Compound	Symmetry	System	Functional	Remark	Result	experiment
ordered Ge1.5Si0.5C	P3m1	at 4 GPa	GGA-PBEsol	-	cell volume per atom 15.8 A^3/atom	-
HfTiN	Pmn21	+1.2% uniaxial strain along [010]	MACE-MPA-0 (machine-learned potential)	-	ΔE vs. the undeformed cell 1.278 meV atom⁻¹; uniaxial stress (tension positive) 2.538 GPa	-
ZrNbN2 (zirconium niobium nitride)	P4/mmm	+3.6% biaxial strain in the (001) plane, other dimensions held	r²SCAN	-	lowest optical-branch frequency at the BZ center (negative for an imaginary mode) 123.1 cm-1	-
B1 CrN	-	-	RPBE	not the ground state	net spin moment 1.33 μB per atom	-
NaLaTi2O6 (sodium lanthanum titanium oxide)	P4/mmm	-	GGA-PBE	-	bulk elastic modulus 177 GPa	-
V4Ni2C (vanadium nickel carbide)	Fd-3m	-	GGA-PBE	-	enthalpy of formation -0.32 eV per atom	-
PbZnSe2 (lead zinc selenide)	P63mc	-	HSE06@PBE	-	calculated bandgap energy 1.21 eV	-
SmHfSi (samarium hafnium silicide)	I4/mmm	at 2 GPa	GGA-PBE	-	net spin moment 2.09 μB per atom	-
CdHg5Te6 (cadmium mercury telluride)	P31m	+0.75% shear strain between [1-100] and [0001]	MACE-MPA-0 (machine-learned potential)	-	ΔE vs. the undeformed cell 0.073 meV atom⁻¹; tangential stress 0.084 GPa	-
zinc-blende CuI	-	-	PBE+U	-	cell volume per atom 30.2 A^3/atom	volume = 29.08 Å³/atom (diffraction)
Li4NbO4 (lithium niobium oxide)	I4/m	-	MS2	doubtful: it includes the strain energy of another functional's geometry	enthalpy of formation -2.28 eV per atom	-
Ga3In3Sb2As4	Pm	-	MACE-MPA-0 (machine-learned potential)	-	cell volume per atom 28.8 A^3/atom	-